Computed values

* BaCaCuGa (R3m): r²SCAN cell parameter a 4.386 Å, c 23.61 Å, calculated density 3.935 g/cc, mean NN distance 2.877 Å
* Rh₃As₂ (P-4m2): r²SCAN cell parameter a 3.465 Å, c 6.433 Å, calculated density 9.861 g/cc, mean NN distance 2.404 Å, mean As–neighbor distance (7 nearest neighbors) 2.488 Å
* Cd3HgZn2Te6 (Cm), +1% biaxial strain in the (100) plane: HSE06 cell parameter a 19.60 Å, unit cell dimension b 4.580 Å, c 9.170 Å, calculated density 5.951 g/cc, mean NN distance 2.743 Å, shortest Cd nearest-neighbour distance 2.827 Å
* Ba2AuIn3 (Cm), at 2 GPa: r²SCAN cell parameter a 11.65 Å, unit cell dimension b 5.030 Å, calculated density 7.612 g/cc, mean NN distance 3.083 Å, shortest Au nearest-neighbour distance 2.884 Å, relative change in volume ΔV/V0 -4.725 %
* hexagonal WSi2 (P6222): r²SCAN cell parameter a 4.580 Å, c 6.609 Å, calculated density 9.960 g/cc, mean NN distance 2.563 Å, shortest Si nearest-neighbour distance 2.557 Å, maximum first-shell bond length around silicon 2.669 Å [experiment: a = 4.614, c = 6.414 Å (hexagonal), density = 10.12 g/cm³ (CrSi2 type (C40), X-ray density)]
* WPd₂Ag (P4/mmm), under biaxial strain of +0.75% in the (001) plane: r²SCAN cell parameter a 2.818 Å, c 7.883 Å, calculated density 13.38 g/cc, mean NN distance 2.751 Å, shortest Ag nearest-neighbour distance 2.818 Å, maximum first-shell bond length around silver 2.879 Å
* Al₂NP (R3m), P = 10 GPa: r²SCAN cell parameter a 3.367 Å, c 17.05 Å, calculated density 2.945 g/cc, mean NN distance 1.985 Å, shortest N nearest-neighbour distance 1.866 Å, maximum first-shell bond length around nitrogen 2.007 Å
* VAl₃ (Pm-3m), P = 12 GPa: r²SCAN cell parameter a 3.771 Å, calculated density 4.085 g/cc, mean NN distance 2.666 Å, mean distance d_avg of the 12 nearest atoms from the V site 2.666 Å [experiment: VAl3 (I4/mmm) at ambient pressure: density = 3.685 g/cm³ (X-ray)]
* HfAg₅ (P4/mmm): r²SCAN cell parameter a 2.960 Å, c 12.30 Å, calculated density 11.06 g/cc, mean NN distance 2.905 Å
* WMo (R3): r²SCAN cell parameter a 7.130 Å, c 8.729 Å, calculated density 14.51 g/cc, mean NN distance 2.594 Å
* CaAl₂Se₄ (I422): r²SCAN cell parameter a 7.586 Å, c 6.173 Å, calculated density 3.832 g/cc, mean NN distance 2.512 Å
* CsRbSr2As2 (P4mm): HSE06 cell parameter a 5.475 Å, c 8.167 Å, calculated density 3.686 g/cc, mean NN distance 3.265 Å
* CdGa₂SnAs₄ (I-42m): r²SCAN cell parameter a 5.877 Å, c 11.78 Å, calculated density 5.469 g/cc, mean NN distance 2.516 Å
* InAl₄P₃As₂ (Imm2), under biaxial strain of -2.4% in the (001) plane: HSE06 cell parameter a 3.891 Å, unit cell dimension b 19.45 Å, c 5.773 Å, calculated density 3.539 g/cc, mean NN distance 2.381 Å, shortest Al nearest-neighbour distance 2.344 Å
* L12 NbRu3 (Pm-3m): r²SCAN cell parameter a 3.872 Å, calculated density 11.34 g/cc, mean NN distance 2.738 Å, shortest Ru nearest-neighbour distance 2.738 Å, maximum first-shell bond length around ruthenium 2.738 Å
* AlBN₂ (R3m), P = 3 GPa: r²SCAN cell parameter a 2.836 Å, c 27.81 Å, calculated density 3.384 g/cc, mean NN distance 1.648 Å, shortest N nearest-neighbour distance 1.516 Å, maximum first-shell bond length around nitrogen 1.868 Å
* CdHg5Se2Te4 (Cm), at 2 GPa: r²SCAN cell parameter a 14.89 Å, unit cell dimension b 4.502 Å, c 12.65 Å, calculated density 7.715 g/cc, mean NN distance 2.707 Å
* LiAgAl2Se4 (I-4): HSE06 cell parameter a 5.944 Å, c 10.87 Å, calculated density 4.192 g/cc, mean NN distance 2.452 Å
* SbAlF₆ (R-3): r²SCAN (remark: doubtful) cell parameter a 5.178 Å
* GeBi₂Te₄ (R-3m): r²SCAN+rVV10 cell parameter a 4.333 Å, c 41.97 Å, calculated density 7.306 g/cc, mean NN distance 3.027 Å, shortest Te nearest-neighbour distance 2.997 Å, maximum first-shell bond length around tellurium 3.260 Å [experiment: a = 4.328, c = 41.358 Å (powder XRD), density = 7.54 g/cm³ (hexagonal, experimental density)]
* Rb₂SrCd₂S₄ (C2/m): r²SCAN cell parameter a 16.24 Å, unit cell dimension b 4.267 Å, c 7.996 Å, calculated density 3.895 g/cc, mean NN distance 2.777 Å, angle between the a and c axes of the conventional cell 109.7 °
* Sc₂YAl₂N₅ (R3m), under biaxial strain of +1.5% in the (0001) plane: HSE06 cell parameter a 3.164 Å, c 37.88 Å, calculated density 4.593 g/cc, mean NN distance 2.200 Å, shortest Al nearest-neighbour distance 2.135 Å, maximum first-shell bond length around aluminum 2.160 Å
* Co4PtNi (P6/mmm), at 9 GPa: r²SCAN cell parameter a 3.990 Å, c 4.928 Å, calculated density 11.96 g/cc, mean NN distance 2.357 Å, shortest Co nearest-neighbour distance 2.304 Å, maximum first-shell bond length around cobalt 2.637 Å
* InGaAsP (P-4m2): HSE06 cell parameter a 4.084 Å, c 11.63 Å, calculated density 4.972 g/cc, mean NN distance 2.479 Å, shortest P nearest-neighbour distance 2.416 Å, maximum first-shell bond length around phosphorus 2.546 Å
* ZnSeF (C2): HSE06 cell parameter a 8.495 Å, unit cell dimension b 6.557 Å, c 6.085 Å, calculated density 3.961 g/cc, mean NN distance 2.082 Å, angle between the a and c axes of the conventional cell 126.1 °
* GaO (Immm): GGA-PBEsol cell parameter a 3.277 Å, unit cell dimension b 3.975 Å, c 8.237 Å, calculated density 5.306 g/cc, mean NN distance 1.952 Å, shortest O nearest-neighbour distance 1.952 Å
* Mg₂Cd₃S₄Se (R3m), under biaxial strain of -0.75% in the (10-10) plane: HSE06 cell parameter a 4.152 Å, c 50.33 Å, calculated density 3.963 g/cc, mean NN distance 2.505 Å, shortest S nearest-neighbour distance 2.441 Å, maximum first-shell bond length around sulfur 2.545 Å
* ReIr5 (Cmmm), +1.5% biaxial strain in the (001) plane: r²SCAN cell parameter a 3.907 Å, unit cell dimension b 11.69 Å, c 3.814 Å, calculated density 21.87 g/cc, mean NN distance 2.690 Å, shortest Ir nearest-neighbour distance 2.670 Å
* Cu₂AlGaS₄ (I-4): r²SCAN cell parameter a 5.308 Å, c 10.49 Å, calculated density 3.956 g/cc, mean NN distance 2.278 Å
* FrKBr2 (R-3m): r²SCAN cell parameter a 4.923 Å, c 24.83 Å, calculated density 4.033 g/cc, mean NN distance 3.442 Å, mean Br–neighbor distance (6 nearest neighbors) 3.523 Å
* BaPdTe (Cmcm): r²SCAN cell parameter a 4.727 Å, unit cell dimension b 8.185 Å, c 9.127 Å, calculated density 6.986 g/cc, mean NN distance 3.004 Å, mean Te–neighbor distance (3 nearest neighbors) 2.729 Å
* solid hydrogen peroxide (HO) (P4₁2₁2), under biaxial strain of +2.4% in the (110) plane: HSE06+D3 (remark: doubtful: two programs disagree under rVV10) cell parameter a 4.051 Å [experiment: unstrained HO (tetragonal, P41212): a = 4.06, c = 8 Å (below -0.9 C)]